ZrSiO in P4/nmm
functional: PBE
mass density: 5.59 g/cm3
formation energy ΔE_cp relative to the most competing phases: 262 meV atom⁻¹
cohesion energy: 6.41 eV per atom
DOS at E_F: 0.19 per eV per atom

La₂N₁₁Sc₃Ta₄ in C2/m, no spin
functional: PBE
shear elastic modulus: 137 GPa
elastic modulus: 340 GPa

CaNi4P3 in P4/mmm
functional: r2SCAN
heat of formation: -0.8 eV per atom

beta-Al₂O₄Sr in P6₃22
functional: r²SCAN+U
heat of formation: -3.4 eV per atom
expt.: Al2O4Sr (P21): formation enthalpy = -2325 kJ/mol (298 K, Barin's thermochemical tables)

RbIn4I5 in P4/mmm
functional: r²SCAN+rVV10
magnetic moment: 0.0 Bohr magnetons per atom

NiZrF6 in Fm-3m
functional: PBE
heat of formation: -3.0 eV per atom

GaNi₉ in P4/m, no spin
functional: PBE
average volume per atom: 11 A^3/atom

Na2MnF5 in P-1
functional: a learned potential, which relaxed it where DFT didn't
MLFF-relaxed volume: 12.94 A^3/atom
formation energy of the structure optimised solely with a machine-learnt potential: -2.871 eV per atom
E_hull (ML potential only, no DFT relaxation): 62 meV atom⁻¹

Cl₇CsNb₂ in Fdd2
functional: HSE06
heat of formation: -1.6 eV per atom

Ba₃LiPd in P6₃/mmc
functional: r²SCAN+rVV10
magnetic moment: 0.0 Bohr magnetons per atom

LiFeCl3 in Amm2
functional: r²SCAN+U
heat of formation: -1.5 eV per atom

Al₃MoZr₂ in P6₃/mmc
functional: r2SCAN
magnetic moment: 0.1 Bohr magnetons per atom

Fe₂₃Hf₉Zr₄ in P31m
functional: r2SCAN
magnetic moment: 1.2 Bohr magnetons per atom

AsCl₅MgMn₃ in P2₁/m
functional: r²SCAN+U+rVV10
theoretical energy band gap: 2.1 eV

Cr₂O₆V in P2₁
functional: r²SCAN+U
heat of formation: -2.2 eV per atom

F₆PdRb₂Zn in I4/m
functional: r2SCAN
average volume per atom: 16 A^3/atom

scacchite (Cl₂Mn)
functional: r2SCAN
average volume per atom: 24 A^3/atom

InO₆Sr₂Ta in C2/m
functional: HSE06
heat of formation: -2.8 eV per atom

CsFe2F7 in Pmc21, transition: Néel
functional: r²SCAN+U fit to orders, mean field
molecular-field Néel point (fit to ordered spin states): 475 K

BaCl₃V in P2₁/m
functional: r²SCAN+U+rVV10
maximum local moment m_max: 2.64 μ_B
net magnetization: 0.00 T
energy gain of the FM state over the most stable alternative spin configuration: -210 meV per magnetic atom

F₁₂P₂Ra in P3̄m1
functional: r²SCAN+rVV10
heat of formation: -3.2 eV per atom

FeAsO4 in Pc
functional: r²SCAN+U
average volume per atom: 17 A^3/atom
expt.: FeAsO4 (P21/c): volume = 12.36 Å³/atom (diffraction)

Mn₂NiRh in P4/mmm
functional: r2SCAN
mass density: 8.50 g/cm3
formation energy ΔE_cp relative to the most competing phases: -17 meV atom⁻¹
cohesion energy: 4.52 eV per atom
DOS at E_F: 0.26 per eV per atom

F₆KPd in R3̄
functional: r2SCAN
heat of formation: -1.8 eV per atom

GaLiNa₂P₂ in P4̄m2
functional: r2SCAN
ion-clamped dielectric constant (r²SCAN): 7.60

CrKMnTe₂ in I4̄m2
functional: r²SCAN+rVV10
heat of formation: -0.7 eV per atom

Li₅NiSb₂ in P4̄m2
functional: r2SCAN
magnetic moment: 0.0 Bohr magnetons per atom

KNi₂STe in I4mm
functional: r2SCAN
heat of formation: -0.6 eV per atom

FeP₃V₄ in P6₃22
functional: PBE
magnetic moment: 0.0 Bohr magnetons per atom

I₅PdRb₂ in C2/m
functional: r2SCAN
average volume per atom: 43 A^3/atom

O₂Sb in P2/c
functional: r²SCAN+D3
mass density: 6.56 g/cm3
formation energy ΔE_cp relative to the most competing phases: 139 meV atom⁻¹
expt.: O2Sb (cervantite, Pna21): density = 6.64 g/cm³ (synthetic)

Cl₆Na₂Os in P2₁/c
functional: r2SCAN
theoretical min. direct gap: 0.50 eV